{"compound": "Ti5TaO12", "space_group": "C2/m, No. 12", "method": "r2SCAN+U", "net magnetic moment [μB/atom]": 0.06}
{"compound": "Ni4IrCu", "space_group": "C2/m, No. 12", "method": "r2SCAN", "net magnetic moment [μB/atom]": 0.56}
{"compound": "Cs2Cu3VF12", "space_group": "C2/m, No. 12", "method": "r2SCAN+U", "net magnetic moment [μB/atom]": 0.00}
{"compound": "Eu5Zr3S12", "space_group": "P-62m, No. 189", "method": "r2SCAN", "net magnetic moment [μB/atom]": 1.65}
{"compound": "NaUPd6", "space_group": "P4/mmm, No. 123", "method": "r2SCAN", "net magnetic moment [μB/atom]": 0.22}
{"compound": "Cu3NiO6", "space_group": "Cmmm, No. 65", "method": "r2SCAN+U", "net magnetic moment [μB/atom]": 0.21}
{"compound": "AmZr2F12", "space_group": "C2/m", "method": "r2SCAN", "net magnetic moment [μB/atom]": 0.33}
{"compound": "NaCa3OsO6", "space_group": "R-3c, No. 167", "method": "r2SCAN", "net magnetic moment [μB/atom]": 0.00}
{"compound": "La8Ti", "space_group": "I4/mmm, No. 139", "method": "r2SCAN", "net magnetic moment [μB/atom]": 0.08}
{"compound": "Tl3Fe2PaO6", "space_group": "P-3m1, No. 164", "method": "r2SCAN+U", "net magnetic moment [μB/atom]": 0.00}
{"compound": "Fe4Ni4Rh5", "space_group": "I4/m, No. 87", "method": "r2SCAN", "net magnetic moment [μB/atom]": 1.47}
{"compound": "Co2Mn(PO4)2", "space_group": "P21/c, No. 14", "method": "r2SCAN+U", "net magnetic moment [μB/atom]": 0.00}
{"compound": "Nb3Si(PO4)6", "space_group": "R3, No. 146", "method": "r2SCAN", "net magnetic moment [μB/atom]": 0.03}
{"compound": "ZnPdScO4", "space_group": "C2/c", "method": "r2SCAN", "net magnetic moment [μB/atom]": 0.00}
{"compound": "HgRuF5", "space_group": "C2/c", "method": "r2SCAN+rVV10", "net magnetic moment [μB/atom]": 0.00}
{"compound": "Ta2Co3Ir3", "space_group": "Pmmm, No. 47", "method": "r2SCAN", "net magnetic moment [μB/atom]": 0.00}
{"compound": "FeV3(PO4)6", "space_group": "R3, No. 146", "method": "r2SCAN+U", "net magnetic moment [μB/atom]": 0.15}
{"compound": "NbMnRuAl", "space_group": "F-43m, No. 216", "method": "r2SCAN", "net magnetic moment [μB/atom]": 0.00}
{"compound": "Ba2Pt3SbO12", "space_group": "R-3m, No. 166", "method": "r2SCAN", "net magnetic moment [μB/atom]": 0.17}
{"compound": "ordered Ba0.5Sr0.5NiP", "space_group": "P-3m1, No. 164", "method": "r2SCAN", "net magnetic moment [μB/atom]": 0.04}
{"compound": "Nb2Fe3Ga", "space_group": "P63/mmc", "method": "r2SCAN", "net magnetic moment [μB/atom]": 0.00}
{"compound": "Sc3MgN", "space_group": "Cm, No. 8", "method": "r2SCAN", "net magnetic moment [μB/atom]": 0.26}
{"compound": "GdI2", "space_group": "P63/mmc", "method": "r2SCAN+rVV10", "net magnetic moment [μB/atom]": 0.00, "expt.": "saturation moment per atom 2.443 μB (powder, magnetisation)"}
{"compound": "V6CoRh5", "space_group": "Immm, No. 71", "method": "r2SCAN", "net magnetic moment [μB/atom]": 0.07}
{"compound": "Am5Ta2O12", "space_group": "C2/m, No. 12", "method": "r2SCAN", "net magnetic moment [μB/atom]": 1.63}
{"compound": "Ta3FeRu4", "space_group": "Pmmm", "method": "r2SCAN", "net magnetic moment [μB/atom]": 0.00}
{"compound": "La4NiAl", "space_group": "P21/m, No. 11", "method": "r2SCAN", "net magnetic moment [μB/atom]": 0.07}
{"compound": "EuNb8O14", "space_group": "Pbam, No. 55", "method": "r2SCAN", "net magnetic moment [μB/atom]": 0.30}
{"compound": "Ti3FeRh2", "space_group": "Cmmm, No. 65", "method": "r2SCAN", "net magnetic moment [μB/atom]": 0.19}
{"compound": "LiGdPdSn", "space_group": "F-43m", "method": "r2SCAN", "net magnetic moment [μB/atom]": 0.00}
{"compound": "Na4Mn3TiS8", "space_group": "R-3m, No. 166", "method": "r2SCAN", "net magnetic moment [μB/atom]": 0.24}
{"compound": "WBr3Cl", "space_group": "P-1, No. 2", "method": "r2SCAN+U+rVV10", "net magnetic moment [μB/atom]": 0.00}